Calculated properties

GaAl3O6 in R-3 by r2SCANh → cell volume per atom 8.7 Å³ per atom
CaZn2Sb2 in P-3m1 by r2SCAN+rVV10 → cell volume per atom 25.1 Å³ per atom [experimental value: volume 25.50 Å³/atom (diffraction)]
GeBrCl in P3m1 by DFT (r2SCAN) → cell volume per atom 28.9 Å³ per atom
Rb2Cu3Se3 in Cmcm by r2SCAN+rVV10 → cell volume per atom 28.5 Å³ per atom
CsBa3Ca4 in P4/mmm by DFT (r2SCAN) → cell volume per atom 59.3 Å³ per atom
ZnWMoO6 in P4_2nm by DFT (r2SCAN) → cell volume per atom 10.9 Å³ per atom
Si6As in Pnma by DFT (r2SCAN) → cell volume per atom 20.3 Å³ per atom
ReCoB in Pnma by DFT (r2SCAN) → cell volume per atom 9.8 Å³ per atom [experimental value: volume 9.94 Å³/atom (diffraction)]
2H-VTe2 by r2SCAN+D4 → cell volume per atom 26.4 Å³ per atom [experimental value: VTe2 (C2/m): volume 24.47 Å³/atom (diffraction)]
Li2Zr2N3 in R-3m by DFT (r2SCAN) → cell volume per atom 10.7 Å³ per atom
MgRhIn2 in Fm-3m by DFT (r2SCAN) → cell volume per atom 18.2 Å³ per atom
GdReCo in Imma by DFT (r2SCAN) → cell volume per atom 17.5 Å³ per atom
TiV2O7 in P1 by r2SCAN+U → cell volume per atom 11.9 Å³ per atom
Ge4SiO4TeSe5 in C2221 by DFT (r2SCAN) → cell volume per atom 29.3 Å³ per atom
Sr3Cu26O16 in R32 by r2SCAN+U → cell volume per atom 14.3 Å³ per atom
Hf2SnO2 in I4/mmm by DFT (r2SCAN) → cell volume per atom 15.5 Å³ per atom
Ti5Ge3O16 in P-4m2 by r2SCAN+U → cell volume per atom 11.1 Å³ per atom
Be4B6O12S in I-43m by DFT (r2SCAN) → cell volume per atom 8.0 Å³ per atom
CaZrO2 in P6_3/mmc by DFT (r2SCAN) → cell volume per atom 12.6 Å³ per atom
Na2NiSi11 in P4_2/mmc, no spin by hybrid DFT (HSE06) → cell volume per atom 18.9 Å³ per atom
K3Tc4O12 in Im-3m by r2SCAN+rVV10 → cell volume per atom 11.9 Å³ per atom
BiNbO4 in C2/c by DFT (r2SCAN) → cell volume per atom 13.2 Å³ per atom [experimental value: BiNbO4 (P-1): volume 13.55 Å³/atom (diffraction)]
CoGe2 in Fm-3m by DFT (r2SCAN) → cell volume per atom 14.7 Å³ per atom
Ca2CdBi2 in Pm by r2SCAN+rVV10 → cell volume per atom 30.7 Å³ per atom
Pd4Cu5 in I4/mmm by DFT (r2SCAN) → cell volume per atom 13.1 Å³ per atom
TmTa5B12 in Pmmm by DFT (r2SCAN) → cell volume per atom 9.4 Å³ per atom
Sb2O2BrF in P-1 by r2SCAN+rVV10 → cell volume per atom 20.1 Å³ per atom
BaAg2SnSe4 in I222 by DFT (r2SCAN) → cell volume per atom 28.6 Å³ per atom [experimental value: volume 27.81 Å³/atom (298 K, diffraction)]
In7AlSb8 in F-43m by r2SCAN+rVV10 → cell volume per atom 33.9 Å³ per atom
Pb2ThZrO6 in P4bm by hybrid DFT (HSE06) → cell volume per atom 16.9 Å³ per atom
Co2Ti9N2I5 in P-4m2 by DFT (r2SCAN) → cell volume per atom 24.3 Å³ per atom
Cs2AgF4 in Cmce by DFT (r2SCAN) → cell volume per atom 21.3 Å³ per atom [experimental value: Cs2AgF4 (I4/mmm): volume 21.27 Å³/atom (diffraction)]